Simulation summary

## wurtzite MgSe (space group P63mc)
SevenNet-0 (machine-learned potential) results
incompressibility: 47 GPa
experimental value: MgSe (Fm-3m): bulk modulus = 62.8 GPa (powder, energy-dispersive X-ray diffraction under pressure)

## MnFe2Pt4Ni5 (space group Pmm2), -3% uniaxial strain along [100]
PBEsol results
near-Fermi-level density of states (DOS, window half-width ≈ 0.4 eV): 0.874 states/eV per atom
spin polarisation in the vicinity of the Fermi level: -30.45 %
maximum local spin moment: 3.421 Bohr magnetons
strain-induced change in total energy: 6.332 meV atom⁻¹
uniaxial stress (tension positive): -5.169 GPa